Calculated properties

With LDA, we obtain for the (100) Zn6S5Se surface (C2, no. 5) (slab thickness = 17.2 Å) a calculated E_gap of 1.85 eV.
Calculations on the neutral V_Pb defect (site 4 of 4) in Pb7Se6Te (P-1, no. 2) (vs. pure elements, 28 atoms/cell) with PET-OMAD-S (machine-learned potential) yield a formation energy of 1.53 eV.
Calculations on Zn2MnPN4 (Fmm2) with r²SCAN yield a calculated largest gap near EF of 0.829 eV and a calculated occupied-unoccupied gap of 0.193 eV.
With PBEsol, we obtain for a slab model of the (100) surface of chromium diphosphide (roughly 7 angstroms thick) a work function φ of 4.70 eV.
In experiments on undoped Sr2Sb2O7 (Imma), the band gap is 3.86 eV (powder, UV-vis diffuse reflectance). With r2SCAN+rVV10, we obtain for the N_O defect (site 2 of 3) in strontium pyroantimonate weberite (1 out of 28) a calculated largest gap near EF of 1.367 eV and a calculated occupied-unoccupied gap of 1.367 eV.
With HSE06, we obtain for BaNiSn intermetallic (P213, no. 198) (remark: doubtful: it includes the strain energy of another functional's geometry) a ΔHf of -0.49 eV/atom.
Calculations on the (110) face of Ag2Cu7 intermetallic (I4/mmm, no. 139) (slab thickness = 3.9 Å) with LDA (remark: doubtful: it includes the strain energy of another functional's geometry) yield a surface energy γ of 1.68 J/m2.
With SCAN+rVV10, we obtain for the Bi_Sn defect (site 1 of 2) in a sheet of tin selenide (Sn3Se4) (1 out of 12) (remark: doubtful: the cells may differ in a second way, such as a distortion that only some of them made, so their differences needn't come from the stated change) a work function φ of 5.27 eV.
With HSE06, we obtain for the (11-20) face of rubidium hexafluorobromate(V) (R-3m, no. 166) (slab thickness = 3.9 Å) a surface energy γ of 0.08 J/m2.
With r²SCAN, we obtain for the (010) face of RhNiCu2 intermetallic (C2/m, no. 12) (slab thickness = 5.1 Å) (remark: doubtful) a surface energy γ of 2.16 J/m2.
Calculations on InAl3P2Sb2 (P3m1, no. 156) with PBEsol (remark: without LO-TO splitting) yield a highest phonon wavenumber at q = 0 (without LO–TO splitting) of 423 cm⁻¹.
Calculations on I substituting for Te in CuSbTe (P213) (1 in 8) with PBEsol yield a near-Fermi-level density of states (DOS, window half-width ≈ 0.4 eV) of 0.490 states/eV per atom.
With r²SCAN, we obtain for the Tl_In defect (11-fold site) in Pd2In3 intermetallic (P-3m1, no. 164) (1 out of 27) a near-Fermi-level density of states (DOS, window half-width ≈ 0.4 eV) of 0.257 states/eV per atom.
Calculations on the (100) face of strontium scandium phosphide (SrScP) (P4/nmm, no. 129) (slab thickness = 16.6 Å) with r2SCAN+SOC yield a near-Fermi-level density of states (DOS, window half-width ≈ 0.2 eV) of 0.755 states/eV per atom.
With PBEsol, we obtain for the (001) face of AgCu4 intermetallic (C2/m, no. 12) (slab thickness = 12.4 Å) a work function φ of 4.40 eV.
With vdW-DF2, we obtain for Ag2ZnGeS4 (Pmn21) a directionally averaged hole effective mass (harmonic mean) of 0.462 mₑ.
Calculations on a neutral Te vacancy (site 3 of 6) in Cd4Hg3SeTe6 (P1) (28-atom cell, from the pure elements) with PBEsol yield a formation energy of 1.78 eV.
Calculations on LaZn5Ga2 (Immm) with r²SCAN yield a near-Fermi-level density of states (DOS, window half-width ≈ 0.2 eV) of 0.275 states/eV per atom.
Calculations on the (100) surface of CaPdZn2Ge (Imm2) (8.3 Å film) with r²SCAN yield a mean nearest-neighbor separation of 2.573 Å, a slab thickness d between the centres of the outermost atoms of 7.036 Å and a smallest interatomic separation of 2.362 Å.
Calculations on a sheet of Sb2SeTe2 (C2/m) (1 layer) with SCAN+rVV10 yield an EA of 4.50 eV.
With HSE06, we obtain for the (100) face of titanium vanadium oxide (TiVO4) (Pmma, no. 51) (slab thickness = 7.6 Å) (remark: doubtful: it includes the strain energy of another functional's geometry) a surface energy γ of 0.70 J/m2.
Calculations on the (110) surface of CaZn (Pm-3m) (10.2 Å film) with rev-vdW-DF2 yield a work function φ of 3.21 eV.
Calculations on a neutral Bi vacancy in Cs2LiBi (Cmcm) (32-atom cell, from the pure elements) with PBEsol yield a formation energy of 2.66 eV.
Calculations on the (110) face of Mg5Pd intermetallic (P4/mmm, no. 123) (slab thickness = 9.1 Å) with SG4 (remark: doubtful: it includes the strain energy of another functional's geometry) yield a surface energy γ of 0.94 J/m2.